Within PBE, La$_2$Ni$_5$Cu$_5$ [Amm2, #38] (biaxially strained by -4.5% in the (001) plane) is found to have a lattice constant a of 7.759 Å, a lattice constant b of 4.854 Å, a lattice constant c of 9.196 Å, a density of 8.524 g/cm³, a mean distance to the nearest neighbour of 2.495 Å and a shortest distance from Ni to its first shell of neighbours of 2.425 Å. Within LDA, zinc metastannate [R32, #155] (biaxially strained by -1.2% in the (0001) plane) is found to have a hole mass (harmonic mean over directions) of 1.644 m_e. Within MACE-MPA-0 (machine-learned potential), Fe$_2$Ni [I4/mmm, #139] (initial structure: Fmmm) is found to have an energy relative to the I4/mmm structure of 0.00 meV/atom. Within r2SCAN, TaVO5 [P21/m] (at 4.5 GPa) is found to have a volume of 12.6 Å³/atom. In experiments on TaVO5 (Pnma) at ambient pressure, the volume is 16.19 Å³/atom (diffraction). orthorhombic magnesium germanium nitride (uniaxially strained by +3% along [010]) was studied in HSE06@PBE, where its calculated band gap equals 3.94 eV. When MgGeN2 (Pna21) is measured, the band gap is 4.28 eV (film, optical transmittance). Within PBE, TiNbN$_2$ [P4/mmm, #123] (uniaxial [001] strain of +1.6%, laterally clamped) is found to have an energy relative to the unstrained cell of 4.605 meV/atom and a uniaxial stress, positive in tension of 8.844 GPa. Within MACE-MPA-0 (machine-learned potential), HfPtSe2Te2 [P2/m] is found to have a formation energy of -0.62 eV/atom. ZnPbO$_2$ [P4mm, #99] (uniaxially strained by +1.6% along [110]) was studied in rev-vdW-DF2, where its mean transverse strain equals -0.747 %. ZrSi4C5 [R3m] was studied in PW91, where its calculated smallest direct gap equals 0.983 eV. Mg$_6$ZnS$_7$ [R-3m, #166] was studied in PBE, where its calculated band gap equals 1.85 eV. Au$_3$CuSn$_4$ [P2/m, #10] (uniaxial [001] strain of +3%, laterally clamped) was studied in r2SCAN, where its mean distance to the nearest neighbour equals 2.760 Å, its shortest distance from Au to its first shell of neighbours equals 2.728 Å and its longest distance from Au to its first shell of neighbours equals 3.006 Å. Within r2SCAN, LiCuIBr [P3m1, #156] is found to have a static dielectric constant of 5.9.